{"formula": "Sc₆GeP₂Te₃", "sg": "C2/m, no. 12", "xc": "r2SCAN meta-GGA", "DOS(E_F) (with SOC) [per eV per atom]": 0.39}
{"formula": "Al₆Cd₄O₁₂Se", "sg": "I4̄3m, no. 217", "xc": "r2SCAN meta-GGA", "shear modulus G [GPa]": 34.1, "Young's modulus E [GPa]": 92.6, "Poisson's ratio σ": 0.36, "density ρ [g/cc]": 4.16, "hydrostatic bulk modulus [GPa]": 108, "universal anisotropy index (5G_V/G_R + K_V/K_R − 6)": 0.25}
{"formula": "MnCa₂SbO₆", "sg": "P1̄, no. 2", "xc": "HSE06 hybrid DFT", "theoretical min. direct gap [eV]": 2.48, "theoretical band gap including spin-orbit coupling [eV]": 2.38}
{"formula": "Cu₃Pt₄Sb", "sg": "I4/mmm, no. 139", "xc": "r2SCAN meta-GGA", "interband ε_2 at 0.5 eV": 30, "interband ε_2 at 0.75 eV": 18, "interband ε_2 at 1 eV": 19, "interband ε_2 at 1.25 eV": 22, "interband ε_2 at 1.5 eV": 21, "interband ε_2 at 2 eV": 20}
{"formula": "CsLiCeBr5", "sg": "C2/c", "xc": "r²SCAN+U", "E_hull [meV atom⁻¹]": 42, "density ρ [g/cc]": 3.54}
{"formula": "C₁₀H₈O₄", "sg": "P1̄, no. 2", "xc": "r²SCAN+rVV10", "m* of holes at 3° from the c-axis [m0]": 3.7, "hole effective mass m_h* at 13° from [010] [m0]": 23}
{"formula": "Pt₃Ni₂La", "sg": "P6/mmm, no. 191", "xc": "r2SCAN meta-GGA", "optical reflectivity R at 450 nm [%]": 60, "optical reflectivity R at 550 nm [%]": 60, "optical reflectivity R at 633 nm [%]": 65, "optical reflectivity R at 650 nm [%]": 65}
{"formula": "demicheleite-(Cl) (bismuth thiochloride)", "xc": "HSE06 hybrid DFT", "theoretical min. direct gap [eV]": 2.65, "theoretical band gap including spin-orbit coupling [eV]": 1.89, "theoretical minimum direct band gap with spin-orbit coupling [eV]": 1.98, "experiment": "band gap 1.9 eV (powder), band gap 1.89 eV (SbSI type)"}